Compound & Symmetry & Case & Functional & Remark & Result & expt. \\
\hline
H$_{3}$TeCCl$_{3}$ & #14 & -1% uniaxial strain along [010] & rev-vdW-DF2 & - & volume 18.5 Å³ per atom & unstrained H3TeCCl3 (P21/c): volume = 18.84 Å³/atom (diffraction) \\
intermetallic W$_{5}$Co & #65 & at 2.5 GPa & DFT-PBEsol & - & longest distance from W to its first shell of neighbours 3.158 Å; change in volume -0.817 % & - \\
Ga$_{2}$Al$_{2}$SiO$_{8}$ & #8 & - & DFT (r2SCAN) & - & volume 10.0 Å³ per atom & - \\
Ga$_{3}$As$_{2}$Sb & #156 & - & PBE0 & - & calculated band gap 0.70 eV & - \\
hafnium titanium molybdenum nitride Hf$_{2}$Ti$_{2}$MoN$_{5}$ & #160 & - & SevenNet-0 (machine-learned potential) & without LO-TO splitting & highest zone-center phonon frequency 539 cm⁻¹ & - \\
La3Ni5SiO14 & P3 & - & DFT (r2SCAN) & - & largest spin moment on one atom 1.700 μB & - \\
In6PAs5 & P3m1 & - & SevenNet-l3i5 (machine-learned potential) & - & shear modulus (Hill average) 22.96 GPa; Young's modulus (Hill average) 59.68 GPa; elastic constant C11 82.65 GPa; elastic constant C12 34.61 GPa; elastic constant C13 31.09 GPa; elastic constant C33 88.13 GPa & - \\
SnMgO2 & - & sheet, +2% biaxial strain in its plane & DFT (r2SCAN) & - & energy relative to the unstrained cell 3.014 meV/atom; mean in-plane stress, positive in tension 1.913 N/m & - \\
CoAuSn8 & C222 & -1% uniaxial strain along [100] & DFT-PBE & - & density of states within about 0.2 eV of the Fermi level 0.434 states/eV per atom; energy relative to the unstrained cell 0.679 meV/atom; uniaxial stress, positive in tension -0.841 GPa & - \\
Ca$_{2}$H$_{3}$PO$_{6}$ & #189 & +3.6% uniaxial strain along [0001] & DFT-PBEsol & - & volume 10.5 Å³ per atom & - \\
AlB$_{3}$As$_{4}$ & #187 & - & hybrid DFT (HSE06) & - & calculated band gap 0.78 eV & - \\
MoSiC$_{2}$ & #186 & - & rVV10 & doubtful: it includes the strain energy of another functional's geometry & formation energy 0.28 eV per atom & - \\
In$_4$S$_2$SeTe & P3m1 & - & MACE-MPA-0+D3(BJ) (machine-learned potential) & - & lowest optical phonon at the zone centre (negative if imaginary) 18.25 cm⁻¹ & - \\
Cu2AlGaO4 & P-3m1 & - & DFT (r2SCAN) & - & mean electron effective mass 0.56 electron masses & - \\
magnesium cadmium mercury sulfide MgCd$_{2}$Hg$_{3}$S$_{6}$ & #156 & - & DFT-PBEsol & - & hole mass (harmonic mean over directions) 0.190 m_e & - \\
ordered Hf$_{0.2}$Zr$_{0.8}$N & #166 & +1% biaxial strain in the (0001) plane & DFT-PBE & - & volume 12.2 Å³ per atom & - \\
hafnium platinum sulfide HfPtS$_{4}$ & #10 & - & PBE+D3(BJ) & - & volume 19.7 Å³ per atom & - \\
Pb$_{2}$MgSe$_{2}$Te & #164 & +0.8% uniaxial strain along [0001] & DFT (LDA) & - & mean electron effective mass 0.20 electron masses & - \\
ordered Al$_{0.5}$Ga$_{1.5}$O$_{3}$ & #8 & - & MACE-MPA-0 (machine-learned potential) & - & volume 10.7 Å³ per atom & - \\
Mg2SnGeO6 & R3 & - & rigid-ion Morse (force field) & without LO-TO splitting & highest zone-center phonon frequency 805 cm⁻¹ & - \\
Fe2GaSb & P21 & - & DFT-PBE & - & lattice constant a 4.862 Å; lattice constant b 4.927 Å; lattice constant c 4.893 Å; density 8.591 g/cm³; mean distance to the nearest neighbour 2.497 Å; β of the conventional cell 90.50 ° & - \\
aluminum nitride AlN & #225 & +1% biaxial strain in the (111) plane & MEAM (force field) & - & volume 8.7 Å³ per atom & unstrained AlN (P63mc): volume = 10.43 Å³/atom (diffraction) \\
titanium tungsten zirconium silicide TiW$_{2}$ZrSi$_{4}$ & #25 & - & SevenNet-l3i5 (machine-learned potential) & - & bulk modulus 132 GPa & - \\
titanium tin sulfide TiSnS$_{4}$ & #164 & - & DFT (LDA) & doubtful: the gap is so narrow that the bands may be inverted & mean electron effective mass 0.63 electron masses & - \\